Simulation summary

| compound | symmetry | system | functional | result | lab value |
|---|---|---|---|---|---|
| AuSbAs | P3m1 | - | rMS-RPBEl | N(E) within ~0.2 eV of E<sub>F</sub> 0.498 states/eV per atom; average Fermi velocity 9.172 10⁵ m/s | - |
| NiAs-type AlP | - | - | GGA-PBEsol | N(E) within ~0.2 eV of E<sub>F</sub> 0.181 states/eV per atom; average Fermi velocity 5.724 10⁵ m/s | - |
| PdAu4Sn | C2/m | +2.25% biaxial strain in the (010) plane | r²SCAN | N(E) within ~0.2 eV of E<sub>F</sub> 0.329 states/eV per atom; E<sub>strain</sub> 4.783 meV/atom; mean in-plane stress σ<sub>∥</sub> (positive = tensile) 1.615 GPa | - |
| tetragonal SrCoSi<sub>6</sub> | P4/mmm, #123 | - | LDA | N(E) within ~0.2 eV of E<sub>F</sub> 0.280 states/eV per atom | - |
| orthorhombic Hf<sub>2</sub>CrN | Immm, #71 | on the lattice of Hf2TiN | r²SCAN | N(E) within ~0.2 eV of E<sub>F</sub> 0.601 states/eV per atom; average Fermi velocity 3.084 10⁵ m/s; spin polarization near the Fermi level 37.77 %; maximum local spin moment 2.446 μ_B | - |
| monoclinic TiRhAu | C2/c, #15 | - | LDA | N(E) within ~0.2 eV of E<sub>F</sub> 0.475 states/eV per atom | - |
| cubic Tl<sub>2</sub>WCl<sub>6</sub> | Fm-3m, #225 | - | MS2 | N(E) within ~0.2 eV of E<sub>F</sub> 1.206 states/eV per atom | - |
| trigonal Rh<sub>3</sub>Ag<sub>2</sub>Sb | P-3m1, #164 | +2.4% biaxial strain in the (0001) plane | GGA-PBEsol | N(E) within ~0.2 eV of E<sub>F</sub> 0.924 states/eV per atom; E<sub>strain</sub> 19.31 meV/atom; mean in-plane stress σ<sub>∥</sub> (positive = tensile) 7.999 GPa | - |
| rhombohedral GaAl<sub>2</sub>BSb<sub>4</sub> | R3m, #160 | - | LDA | N(E) within ~0.2 eV of E<sub>F</sub> 0.033 states/eV per atom | - |
| orthorhombic BaSrCu<sub>3</sub>O<sub>5</sub> | Amm2, #38 | - | vdW-DF3-opt2 | N(E) within ~0.2 eV of E<sub>F</sub> 0.333 states/eV per atom | - |
| cubic ScRh<sub>2</sub>In | Fm-3m, #225 | - | GGA-PBEsol | N(E) within ~0.2 eV of E<sub>F</sub> 0.238 states/eV per atom; average Fermi velocity 4.469 10⁵ m/s | - |
| L12 TiAl<sub>3</sub> | Pm-3m, #221 | -0.5% biaxial strain in the (001) plane | HSE03 | N(E) within ~0.2 eV of E<sub>F</sub> 0.517 states/eV per atom; average Fermi velocity 5.598 10⁵ m/s; E<sub>strain</sub> 0.507 meV/atom; mean in-plane stress σ<sub>∥</sub> (positive = tensile) -1.121 GPa | - |
| monoclinic NbW<sub>4</sub>Mo | C2/m, #12 | +3% uniaxial strain along [010], other dimensions held | r²SCAN | N(E) within ~0.2 eV of E<sub>F</sub> 0.379 states/eV per atom; E<sub>strain</sub> 19.70 meV/atom; axial stress under uniaxial loading (tensile positive) 12.52 GPa | - |
| tetragonal TiNbMo<sub>6</sub> | P4/mmm, #123 | - | HSE | N(E) within ~0.2 eV of E<sub>F</sub> 0.486 states/eV per atom | - |
| cubic W<sub>3</sub>Ru | Fm-3m, #225 | on the lattice of Nb3Ru | GGA-PBEsol | N(E) within ~0.2 eV of E<sub>F</sub> 1.169 states/eV per atom; average Fermi velocity 3.672 10⁵ m/s | - |
| rhombohedral MgHfAs<sub>2</sub> | R-3m, #166 | - | r2SCAN+SOC | N(E) within ~0.2 eV of E<sub>F</sub> 0.141 states/eV per atom | - |
| tetragonal Hf<sub>3</sub>AuCu<sub>2</sub> | P4/mmm, #123 | - | TM | N(E) within ~0.2 eV of E<sub>F</sub> 1.181 states/eV per atom | - |
| rhombohedral LaFeO<sub>3</sub> | - | at 5 GPa | PBEsol+SOC | N(E) within ~0.2 eV of E<sub>F</sub> 0.623 states/eV per atom; maximum local spin moment 2.861 μ_B; max. abs. orbital moment on a single atom 0.064 μ_B | LaFeO3 (orthorhombic perovskite, Pnma) at ambient pressure: ordered moment = 4.6 μB (for Fe) |
| Ti2V3Pd | R-3m | - | TM | N(E) within ~0.2 eV of E<sub>F</sub> 0.880 states/eV per atom | - |
| Zr4AlC2Sb | P-6m2 | - | HSE | N(E) within ~0.2 eV of E<sub>F</sub> 0.288 states/eV per atom | - |
| cubic NbPt<sub>3</sub> | Pm-3m, #221 | on the lattice of NbCo3 | GGA-PBEsol | N(E) within ~0.2 eV of E<sub>F</sub> 0.942 states/eV per atom; average Fermi velocity 3.624 10⁵ m/s | - |
| Heusler TaNi<sub>2</sub>Al | - | +1% biaxial strain in the (001) plane, other dimensions held | GGA-PBEsol | N(E) within ~0.2 eV of E<sub>F</sub> 0.595 states/eV per atom; average Fermi velocity 3.582 10⁵ m/s; E<sub>strain</sub> 3.476 meV/atom; mean in-plane stress σ<sub>∥</sub> (positive = tensile) 4.172 GPa | - |
| BaLaV2O5 | P4/mmm | - | r²SCAN | N(E) within ~0.2 eV of E<sub>F</sub> 0.619 states/eV per atom; spin polarization near the Fermi level 84.76 %; maximum local spin moment 1.651 μ_B | - |
| cubic Cu<sub>3</sub>AsSe<sub>4</sub> | P-43m, #215 | - | LDA | N(E) within ~0.2 eV of E<sub>F</sub> 0.408 states/eV per atom; VRH shear modulus G 22.02 GPa; aggregate Young's modulus Y (VRH) 60.35 GPa; elastic constant C<sub>11</sub> 97.48 GPa; elastic constant C<sub>12</sub> 67.58 GPa; elastic constant C<sub>44</sub> 28.55 GPa | Cu3AsSe4 (I-42m): shear modulus = 25.2 GPa (298 K, ultrasound), Young's modulus = 70 GPa (298 K) |